Simulation summary

[r2SCAN+SOC] Y2NiGe6 in Pm, hafnium substitutional on yttrium (Hf_Y) (10-fold site), 1 in 8: density of states within about 0.4 eV of the Fermi energy = 0.242 states/eV per atom
[r2SCAN] antiperovskite Rb3AuO, neutral hydrogen interstitial (H_i), 40-atom cell (remark: doubtful): total spin moment per cell = 0.000 μ_B, maximum spin magnetic moment on a single atom = 0.097 μ_B
[r2SCAN] AgAu7Sn8Sb8 in P1 (remark: doubtful: it includes the strain energy of another functional's geometry): mixing energy relative to AuSnSb and AgSnSb in the Pbca structure = 2.698 meV per atom
[r2SCAN+rVV10] Sc6Al2N in Fm-3m, lead substitutional on aluminum (Pb_Al), 1 in 8: density of states within about 0.4 eV of the Fermi energy = 0.844 states/eV per atom
[MACE-MPA-0 (machine-learned potential)] MgPbSnS3 in P3m1, Al substituting for Sn (site 1 of 2), 1 in 8: substitutional energy = -0.74 eV
[HSE06] BaCaZnAs2(010) slab in Cmc21, 8.5 Å film: calculated minimum direct energy gap = 0.861 eV
[r2SCAN] Pt4In, (100) thin film, about 9 Å thick ({310} on the underlying cubic axes), with Ni for the outermost Pt: calculated bandgap = 0.00 eV
[PBEsol] CeOBiS2(100) slab in P4/nmm, 4.0 Å film: calculated bandgap = 0.00 eV
[r2SCAN+rVV10] CrMnSe4, neutral manganese-on-chromium antisite (Mn_Cr) in a sheet, 36-atom cell: density of states within about 0.4 eV of the Fermi energy = 0.298 states/eV per atom, spin polarisation near the Fermi level = 56.68 %, total spin moment per cell = 32.72 μ_B, maximum spin magnetic moment on a single atom = 3.315 μ_B
[r2SCAN+rVV10] Ni6AgBi in P4/mmm: average volume per atom = 12.7 Å3/atom
[PBEsol] FeB in Cmcm: a-axis lattice constant = 2.833 Å, unit-cell parameter b = 7.387 Å, c-axis length = 2.953 Å [measured: a = 2.951, b = 7.564, c = 2.953 Å (powder, X-ray diffraction, on the paper's own axes)]
[optB88-vdW] LuSbI6 in C2, ultrathin sheet, 3 layers: valence band maximum below the vacuum level = 6.27 eV
[LDA] Mo2Se3Te in P-1: density of states within about 0.4 eV of the Fermi energy = 0.334 states/eV per atom
[r2SCAN] ordered Hf3In0.75Ga0.25 in P4/mmm, niobium substitutional on hafnium (Nb_Hf) (site 1 of 5), 1 in 24: a-axis lattice constant = 4.385 Å, c-axis length = 17.42 Å, doped-site bond distance d_avg, averaged over the 12 nearest neighbours = 3.079 Å, volume change per atom = -0.574 %
[r2SCAN+rVV10] Zr2NiGe2 in C2/m: density of states within about 0.2 eV of the Fermi energy = 0.506 states/eV per atom
[revTPSS] Lu2ZrTiO7 in Imma: hole eff. mass (directional harmonic avg.) = 1.068 m₀